Computed values

Pb₅C₄Ge (I4̄); r2SCAN; cell volume per atom 20.9 Å³/atom
NbHfAl (Imma); PET-OMat-S (machine-learned potential) (remark: doubtful: it relaxed to a cell whose proportions differ from the given one's by over 8%); cell volume per atom 19.4 Å³/atom
K3VSe4 (I-43m); PET-OMat-S (machine-learned potential); cell volume per atom 32.7 Å³/atom
hcp Rh (P63/mmc); PET-OMAD-S (machine-learned potential); cell volume per atom 13.5 Å³/atom [experiment: Rh (Fm-3m): volume = 13.75 Å³/atom (diffraction)]